First-principles data

TaCuAl2 in I4/mmm, +1.12% shear strain between [100] and [001] by optB86b-vdW -> density of states N(E) averaged over approximately E<sub>F</sub> ± 0.2 eV 1.092 states/eV per atom, mean Fermi speed 2.735 10⁵ m/s, elastic strain energy 0.419 meV atom⁻¹, shear stress 0.794 GPa
Al<sub>2</sub>Cu in #139, at 12 gigapascals by r²SCAN -> density of states N(E) averaged over approximately E<sub>F</sub> ± 0.2 eV 0.349 states/eV per atom
Cr<sub>2</sub>HfZrN<sub>4</sub> in #65, ε<sub>biax</sub> = -3% in the (001) plane by SCAN -> density of states N(E) averaged over approximately E<sub>F</sub> ± 0.2 eV 0.310 states/eV per atom, near-E<sub>F</sub> spin polarization 6.16 %, maximum local spin moment 2.688 μ_B
cobalt in #225 by PBE -> density of states N(E) averaged over approximately E<sub>F</sub> ± 0.2 eV 1.166 states/eV per atom, mean Fermi speed 3.767 10⁵ m/s, near-E<sub>F</sub> spin polarization -73.71 %, maximum local spin moment 1.741 μ_B, polycrystalline shear modulus in the Voigt-Reuss-Hill approximation 104.7 GPa, VRH Young's modulus 270.2 GPa [experiment: Young's modulus 199.7 GPa (β (fcc), 298 K); Co (P63/mmc): shear modulus 80 GPa (298 K); Co (cubic close-packed (fcc), nanocrystalline, Fm-3m): ordered moment 1.8 μB (film, 21.6 nm, for Co, 300 K, SQUID magnetometry)]
Be<sub>4</sub>ReGa in #216 by LDA -> density of states N(E) averaged over approximately E<sub>F</sub> ± 0.2 eV 0.544 states/eV per atom
Hf<sub>4</sub>C<sub>3</sub>N in #221 by PBEsol -> density of states N(E) averaged over approximately E<sub>F</sub> ± 0.2 eV 0.173 states/eV per atom
In3PSb2 in I4/mmm, at 1 GPa by PBEsol -> density of states N(E) averaged over approximately E<sub>F</sub> ± 0.2 eV 0.581 states/eV per atom
TaMoS<sub>4</sub> in #8, +1.5% (100) biaxial strain, out-of-plane dimension fixed by PW91 -> density of states N(E) averaged over approximately E<sub>F</sub> ± 0.2 eV 0.440 states/eV per atom
Zr<sub>2</sub>MoN<sub>3</sub> in #71 by PBEsol -> density of states N(E) averaged over approximately E<sub>F</sub> ± 0.2 eV 0.423 states/eV per atom
Bi<sub>3</sub>P<sub>4</sub>, sheet by PBE -> density of states N(E) averaged over approximately E<sub>F</sub> ± 0.2 eV 0.579 states/eV per atom
TaNb4N5 in P-6m2 by r²SCAN (remark: doubtful) -> density of states N(E) averaged over approximately E<sub>F</sub> ± 0.2 eV 0.064 states/eV per atom
NaCl-type lanthanum antimonide, ε<sub>biax</sub> = +1% in the (001) plane by PBE (remark: doubtful) -> density of states N(E) averaged over approximately E<sub>F</sub> ± 0.2 eV 0.129 states/eV per atom
HfIr<sub>3</sub> in #221 by PBE -> density of states N(E) averaged over approximately E<sub>F</sub> ± 0.2 eV 0.714 states/eV per atom, mean Fermi speed 4.828 10⁵ m/s, polycrystalline shear modulus in the Voigt-Reuss-Hill approximation 155.8 GPa, VRH Young's modulus 394.5 GPa, c<sub>11</sub> 416.6 GPa, c<sub>12</sub> 214.0 GPa
Hf<sub>2</sub>Zr<sub>2</sub>C<sub>3</sub>N in #166 by optB88-vdW -> density of states N(E) averaged over approximately E<sub>F</sub> ± 0.2 eV 0.148 states/eV per atom
Ta2NbC3 in P-6, on the lattice of Ta2NbN3 by PBEsol -> density of states N(E) averaged over approximately E<sub>F</sub> ± 0.2 eV 0.694 states/eV per atom
Ta<sub>2</sub>WMo<sub>2</sub> in #107, ε<sub>biax</sub> = +1.5% in the (001) plane by r²SCAN -> density of states N(E) averaged over approximately E<sub>F</sub> ± 0.2 eV 0.498 states/eV per atom